Au1 Bi1 Se2 (P3m1), pressurized to 4 GPa by PET-OMat-S (machine-learned potential) -> volume 27 Å³ per atom
Al2 Co1 Ti1 (R3m) by PET-OMat-S (machine-learned potential) -> bulk modulus 105 GPa
SnSi3 (Pm) by DFT (r2SCAN) -> computed band gap 0.3 eV
Pb6OTe5 (C2/m), +1.2% biaxial strain in the (001) plane by GFN1-xTB (tight binding) -> energy relative to the unstrained cell 4.219 meV/atom, mean in-plane stress, positive in tension 2.108 GPa
Cs1 Mo2 O8 V1 (P-3m1), applied [11-20]–[0001] shear of +4.5% by DFT-PBEsol -> mean distance to the nearest neighbour 1.887 Å, shortest distance from V to its first shell of neighbours 1.936 Å, longest distance from V to its first shell of neighbours 1.958 Å
Ag1 As1 Ca1 (P63/mmc) by SevenNet-l3i5 (machine-learned potential) -> volume 23 Å³ per atom [observed: Ag1 As1 Ca1 (P-62m): volume = 21.32 Å³/atom (diffraction)]
SnSi5C4Ge2 (P3m1) by DFT-PBE -> volume 15 Å³ per atom
Ba2 O6 Sn1 Ti1 (Fm-3m) by DFT-PBEsol -> energy of formation -2.8 eV per atom
Fe1 O6 Sb2 V1 (R3) by PET-OMat-S (machine-learned potential) (remark: not the ground state) -> lowest optical phonon at the zone centre (negative if imaginary) -135.7 cm⁻¹
Ge2SeTe (R-3m) by DFT-PBE -> volume 25 Å³ per atom
Au1 C2 Co1 Se2 (Pc) by DFT-PBE -> shortest distance from C to its first shell of neighbours 1.952 Å, longest distance from C to its first shell of neighbours 2.222 Å
ordered In0.25Ga0.75Se (P3m1) by PBE+D3(BJ) -> lattice constant a 3.837 Å, lattice constant c 16.09 Å, density 5.178 g/cm³, mean distance to the nearest neighbour 2.517 Å
ordered ZnS0.6Se0.4 (R3m) by DFT (r2SCAN) (remark: doubtful: it includes the strain energy of another functional's geometry) -> energy of formation -0.9 eV per atom
Ga1 In2 P3 (P3m1) by MACE-MPA-0 (machine-learned potential) -> bulk modulus 69 GPa
Nb1 Te4 W1, sheet by DFT-PBE -> work function 4.8 eV
As1 Ba1 Fe2 P1 (I4mm), +3.6% uniaxial deformation along [110] by DFT-PBEsol -> volume 18 Å³ per atom
Al1 Bi2 Fe1 O6 (R3), +3% (0001) biaxial strain by DFT (r2SCAN) (remark: not the ground state) -> computed band gap 1.7 eV
Al2 Cu1 (P-3m1), +2% (0001) biaxial strain by PET-OMat-S (machine-learned potential) (remark: without LO-TO splitting) -> top optical phonon 357 cm⁻¹
Al1 N3 Sc2 (I4/mmm), +3% uniaxial deformation along [110] by DFT-PBE -> lowest optical phonon at the zone centre (negative if imaginary) -175.6 cm⁻¹
ZrPtS2Se2, sheet, +3% uniaxial strain in its plane, at right angles to a shortest lattice vector, other dimensions held by revPBE -> mean electron mass 0.44 electron masses
Mo1 Se1 Te1 (P-6m2), -2.25% (0001) biaxial strain by SevenNet-0+D3(BJ) (machine-learned potential) (remark: without LO-TO splitting) -> top optical phonon 348 cm⁻¹
As1 Bi1 Se2 Te1 (R3m) by optB88-vdW -> computed band gap 0.4 eV
Al1 Li1 S2 (R3m) by PBE+D3(BJ) (remark: doubtful) -> hole mass (harmonic mean over directions) 0.857 m_e
ordered InP0.2As0.4Sb0.4 (R3m), +2% (0001) biaxial strain by DFT-PBE -> energy relative to the unstrained cell 6.867 meV/atom, mean in-plane stress, positive in tension 1.695 GPa